DFT results

Task: estimate the PET-OMat-S (machine-learned potential) result for tetragonal zircon bismuth vanadate (under biaxial strain of +1.2% in the (001) plane).
Answer: volume per atom 15.1 Å^3/atom
As measured, unstrained BiVO4 (I41/amd) has a volume of 14.63 Å³/atom (diffraction).

Q: What does rev-vdW-DF2 give for ZrSnSe4 (P2/m)?
A: The volume per atom is 25.9 Å^3/atom.

Q: What does r²SCAN give for MgCd6Se5Te2 (R3m)?
A: The crystal density is 5.261 g/cm³, the average nearest-neighbor distance is 2.673 Å, the lattice parameter a is 4.417 Å, the c-axis lattice parameter is 75.58 Å and the ⟨d_NN⟩ (Cd site, 4-fold coordination) is 2.705 Å.

Q: What does r²SCAN give for SrAu2GeS2Se2 (P21212)?
A: The electron effective mass m* is 0.45 m0.